PBEsol+D3(BJ) predicts that the (110) facet of cadmium germanium nitride (I$\bar{4}$2d) (3.5 Å slab) (remark: doubtful: it includes the strain energy of another functional's geometry) has a γ$_{surf}$ of 1.76 J m⁻².

r2SCAN gives CaIn2Te2S2 (C2) an atomic volume of 31.1 Å3/atom.

HSE06 gives a (010)-oriented film of Co$_{5}$Ga$_{6}$Ni (~12 Å thick ({110} of the parent cubic lattice)) a net magnetization of 0.62 Bohr magnetons per atom.

r2SCAN gives Mg2YSc3Pd6 (I4mm) a N(E) within ~0.4 eV of E$_{F}$ of 0.492 states/eV per atom, a G$_{Hill}$ of 35.33 GPa, a Young's modulus E in the Hill approximation of 95.51 GPa, a mixing energy relative to MgSc$_{2}$Pd$_{3}$ and MgY$_{2}$Pd$_{3}$ in the P4/mmm structure of 11.28 meV/atom, a Hill-averaged Poisson ratio of 0.352 and a v$_{L}$ (polycrystal) of 4.674 km/s.

PBEsol gives the (100) surface of TaPd3 (Pmmn) (9.1 Å film) a γ$_{surf}$ of 2.08 J m⁻².

MS2 gives Ga$_{3}$Y (Pm$\bar{3}$m) (remark: doubtful) a N(E) within ~0.4 eV of E$_{F}$ of 0.352 states/eV per atom.

HSE06 predicts that YNbO4 (I41/amd) has an atomic volume of 14.5 Å3/atom. In the lab, YNbO4 (C2/c) shows a volume of 12.36 Å³/atom (diffraction).

PBEsol gives a neutral Ru antisite on the Sb site in CoMg$_{2}$RuSb$_{2}$ (C2/c) (periodic cell with 24 atoms) a N(E) within ~0.4 eV of E$_{F}$ of 0.659 states/eV per atom, an electron spin polarization in an energy window around E$_{F}$ of -1.73 %, a M$_{tot}$ per cell of 3.15 μB and a largest on-site spin moment of 0.822 μB.